{"compound": "YGd3O6", "space_group": "R-3", "system": "Lu-for-Y substitution (site 2 of 2), 1 in every 4 substituted", "method": "DD-r²SCANH", "calculated widest band gap in the vicinity of the Fermi level [eV]": 6.299, "calculated energy of the lowest unoccupied state relative to the highest occupied state [eV]": 6.299, "net spin magnetization integrated over the cell [μ_B]": 84, "largest on-site spin moment [μ_B]": 6.944}
{"compound": "WZn2MgO6", "space_group": "R3", "method": "PBEsol", "calculated widest band gap in the vicinity of the Fermi level [eV]": 2.636, "calculated energy of the lowest unoccupied state relative to the highest occupied state [eV]": 2.636}
{"compound": "Ga3Al4P6As", "space_group": "R3m", "system": "neutral Ga vacancy (next to 3 As and 1 P), 56-atom cell", "method": "HSE06", "remark": "doubtful: the moment doesn't fit the electron count, so bands are partly filled on this k-mesh", "calculated widest band gap in the vicinity of the Fermi level [eV]": 0.717, "calculated energy of the lowest unoccupied state relative to the highest occupied state [eV]": 0.000, "net spin magnetization integrated over the cell [μ_B]": 1.5, "largest on-site spin moment [μ_B]": 0.317}
{"compound": "TiSn2O4", "space_group": "P42/mbc", "system": "Sc-for-Ti substitution, 1 in every 4 substituted", "method": "HSE06", "calculated widest band gap in the vicinity of the Fermi level [eV]": 1.742, "calculated energy of the lowest unoccupied state relative to the highest occupied state [eV]": 0.000, "measured": "TiSn2O4 (P42/mbc): optical gap 1.5 eV (roughly, the onset of the photovoltage, at an unstated temperature, by surface photovoltage spectroscopy, on a powder)"}
{"compound": "ordered Ge0.6Si0.4", "space_group": "C2/c", "method": "LAK", "calculated widest band gap in the vicinity of the Fermi level [eV]": 0.974, "calculated energy of the lowest unoccupied state relative to the highest occupied state [eV]": 0.974, "measured": "Ge0.6Si0.4 (alloy, amorphous): optical gap 1.41 eV (film, hydrogenated alloy)"}
{"compound": "elpasolite CrNaRb2F6", "system": "Cs-for-Rb substitution, 1 in every 6 substituted", "method": "r²SCAN0", "calculated widest band gap in the vicinity of the Fermi level [eV]": 7.513, "calculated energy of the lowest unoccupied state relative to the highest occupied state [eV]": 7.513, "net spin magnetization integrated over the cell [μ_B]": 9, "largest on-site spin moment [μ_B]": 2.599}
{"compound": "AlGa2InSb4", "space_group": "I-42m", "method": "HSE06", "calculated widest band gap in the vicinity of the Fermi level [eV]": 0.878, "calculated energy of the lowest unoccupied state relative to the highest occupied state [eV]": 0.878}
{"compound": "HgCd3SeTe3", "space_group": "P1", "system": "As-for-Te substitution (site 1 of 3), 1 in every 12 substituted", "method": "HSE06", "calculated widest band gap in the vicinity of the Fermi level [eV]": 0.688, "calculated energy of the lowest unoccupied state relative to the highest occupied state [eV]": 0.000}
{"compound": "chalcopyrite AGSe", "system": "Ti-for-Ga substitution, 1 in every 8 substituted", "method": "HSE06", "remark": "doubtful", "calculated widest band gap in the vicinity of the Fermi level [eV]": 1.450, "measured": "undoped AgGaSe2 (chalcopyrite, I-42d): band gap 1.8 eV (298 K)"}
{"compound": "NbSe2ICl", "space_group": "P-1", "system": "neutral Se vacancy (site 2 of 2), 30-atom cell", "method": "HSE06+D3(BJ)", "calculated widest band gap in the vicinity of the Fermi level [eV]": 1.859, "calculated energy of the lowest unoccupied state relative to the highest occupied state [eV]": 1.859}
{"compound": "InGaN2", "space_group": "Cm", "system": "As substituting for N (site 8 of 8), 1 in 16", "method": "HSE06", "calculated widest band gap in the vicinity of the Fermi level [eV]": 0.722, "calculated energy of the lowest unoccupied state relative to the highest occupied state [eV]": 0.722, "measured": "In0.5Ga0.5N (alloy, wurtzite, P63mc): band gap 1.75 eV (film, 295 K, optical absorption)"}
{"compound": "B2CS", "space_group": "I-42d", "system": "Zn-for-B substitution, 1 in every 32 substituted", "method": "PBEsol", "remark": "doubtful: the cell isn't fully relaxed", "calculated widest band gap in the vicinity of the Fermi level [eV]": 0.956, "calculated energy of the lowest unoccupied state relative to the highest occupied state [eV]": 0.000}
{"compound": "B4PAs2Sb", "space_group": "Cm", "system": "Te-for-As substitution (site 1 of 2), 1 in every 12 substituted", "method": "HSE06", "calculated widest band gap in the vicinity of the Fermi level [eV]": 1.297, "calculated energy of the lowest unoccupied state relative to the highest occupied state [eV]": 0.000}
{"compound": "KLiCrO4", "space_group": "I-4", "system": "Ta substituting for Cr, 1 in 4", "method": "HSE06", "remark": "doubtful: the cell's symmetry or starting geometry may have kept it from a lower structure", "calculated widest band gap in the vicinity of the Fermi level [eV]": 3.437, "calculated energy of the lowest unoccupied state relative to the highest occupied state [eV]": 0.730, "largest on-site spin moment [μ_B]": 0.243}
{"compound": "Zn3CdSTe3", "space_group": "Pm", "system": "Hg-for-Cd substitution, 1 in every 4 substituted", "method": "DSH", "calculated widest band gap in the vicinity of the Fermi level [eV]": 1.904, "calculated energy of the lowest unoccupied state relative to the highest occupied state [eV]": 1.904}
{"compound": "NbCs2SBr5", "space_group": "I4mm", "system": "neutral antisite Br on the S sublattice, 36-site supercell", "method": "HSE06", "remark": "doubtful", "calculated widest band gap in the vicinity of the Fermi level [eV]": 1.377}
{"compound": "Cd4Mg2S3Se3", "space_group": "P3m1", "method": "HSE06", "calculated widest band gap in the vicinity of the Fermi level [eV]": 2.046, "calculated energy of the lowest unoccupied state relative to the highest occupied state [eV]": 2.046}
{"compound": "SnGeBi4Te8", "system": "Zr-for-Bi substitution (site 2 of 2) in a sheet, 1 in every 8 substituted", "method": "HSE06", "calculated widest band gap in the vicinity of the Fermi level [eV]": 1.092, "calculated energy of the lowest unoccupied state relative to the highest occupied state [eV]": 0.000}
{"compound": "HgBa2PSb", "space_group": "P-1", "method": "v2-sregTM", "calculated widest band gap in the vicinity of the Fermi level [eV]": 0.345, "calculated energy of the lowest unoccupied state relative to the highest occupied state [eV]": 0.345}
{"compound": "LaScBi2O6", "space_group": "R3", "method": "HSE06", "calculated widest band gap in the vicinity of the Fermi level [eV]": 4.283, "calculated energy of the lowest unoccupied state relative to the highest occupied state [eV]": 4.283}
{"compound": "3R-CuLaO2", "system": "Na-for-Cu substitution, 1 in every 8 substituted", "method": "r2SCAN", "calculated widest band gap in the vicinity of the Fermi level [eV]": 2.845, "calculated energy of the lowest unoccupied state relative to the highest occupied state [eV]": 2.845}
{"compound": "La2SeF2Cl2", "space_group": "R-3m", "method": "DD-PBE0", "calculated widest band gap in the vicinity of the Fermi level [eV]": 4.394, "calculated energy of the lowest unoccupied state relative to the highest occupied state [eV]": 4.394}
{"compound": "CuBO2", "space_group": "I-42d", "system": "Al-for-B substitution, 1 in every 10 substituted", "method": "HSE06", "calculated widest band gap in the vicinity of the Fermi level [eV]": 2.615, "calculated energy of the lowest unoccupied state relative to the highest occupied state [eV]": 2.615}
{"compound": "In6P3As2Sb", "space_group": "P1", "system": "neutral Sb-on-P antisite (site 3 of 3), 36-atom cell", "method": "HSE06", "calculated widest band gap in the vicinity of the Fermi level [eV]": 0.725, "calculated energy of the lowest unoccupied state relative to the highest occupied state [eV]": 0.725}
{"compound": "Mg2BaAs2O8", "space_group": "R-3", "system": "neutral Xe at an interstitial site, 52-site supercell", "method": "PBE0", "calculated widest band gap in the vicinity of the Fermi level [eV]": 5.420, "calculated energy of the lowest unoccupied state relative to the highest occupied state [eV]": 5.420}
{"compound": "Zn5MgTe6", "space_group": "P3m1", "system": "Au-for-Zn substitution (site 2 of 5), 1 in every 15 substituted", "method": "HSE06", "remark": "doubtful", "calculated widest band gap in the vicinity of the Fermi level [eV]": 1.901, "net spin magnetization integrated over the cell [μ_B]": 0.000, "largest on-site spin moment [μ_B]": 0.000}
{"compound": "ScBr2I", "space_group": "C2/m", "system": "Y-for-Sc substitution, 1 in every 8 substituted", "method": "TM", "calculated widest band gap in the vicinity of the Fermi level [eV]": 2.592, "calculated energy of the lowest unoccupied state relative to the highest occupied state [eV]": 2.592}
{"compound": "Ba2CdH6", "space_group": "I4/mmm", "system": "neutral Ba vacancy, 45-atom cell", "method": "LDA", "calculated widest band gap in the vicinity of the Fermi level [eV]": 1.216, "calculated energy of the lowest unoccupied state relative to the highest occupied state [eV]": 0.000}
{"compound": "Bi2Sr3Se6", "space_group": "R-3m", "system": "Sn-for-Bi substitution, 1 in every 6 substituted", "method": "HISS", "remark": "doubtful", "calculated widest band gap in the vicinity of the Fermi level [eV]": 0.591}
{"compound": "silver aluminium selenide", "space_group": "R-3m", "method": "AK13", "calculated widest band gap in the vicinity of the Fermi level [eV]": 2.005, "calculated energy of the lowest unoccupied state relative to the highest occupied state [eV]": 2.005, "measured": "AgAlSe2 (chalcopyrite, I-42d): band gap 2.55 eV"}
{"compound": "Al3Ga2InSb6", "space_group": "Pm", "system": "neutral antisite Ga on the Al sublattice (site 3 of 3), 48-site supercell", "method": "HISS", "calculated widest band gap in the vicinity of the Fermi level [eV]": 1.588, "calculated energy of the lowest unoccupied state relative to the highest occupied state [eV]": 1.588}
{"compound": "FrMnCl3", "space_group": "P63/mmc", "method": "rSCAN", "calculated widest band gap in the vicinity of the Fermi level [eV]": 2.442, "calculated energy of the lowest unoccupied state relative to the highest occupied state [eV]": 2.442}